Calculated properties

When LiPd [P-6m2] is calculated with PET-OMAD-S (machine-learned potential), the mean atomic volume is 13 A^3/atom. Experimentally, it has a volume of 13.85 Å³/atom (diffraction).